Computed values

Within r2SCAN, ZrMg2SiO6 [R3, #146] is found to have a volume of 10.0 Å³/atom.

Ni6Hf2B [Fm-3m, #225] was studied in vdW-DF2, where its volume equals 13.2 Å³/atom.

SnWTa2S8 [Cm, #8] (at p = 2 GPa) was studied in r²SCAN+D3(BJ), where its volume equals 19.1 Å³/atom.

Within PBEsol, ZnCuPt2 [Fm-3m, #225] is found to have a volume of 13.5 Å³/atom.

Within PBEsol, beryllium selenide [P63/mmc, #194] (at p = 6 GPa) is found to have a volume of 13.7 Å³/atom.

WNb2SiGe5 [C2, #5] was studied in PBEsol, where its volume equals 15.3 Å³/atom.

In experiments on Cs2O (R-3m), the volume is 33.10 Å³/atom (diffraction). Within PBEsol, caesium oxide [Pnma, #62] is found to have a volume of 29.8 Å³/atom.

SnTi3 [Pm-3m, #221] ((001) biaxial strain, ε = +0.8%) was studied in LDA, where its volume equals 16.8 Å³/atom.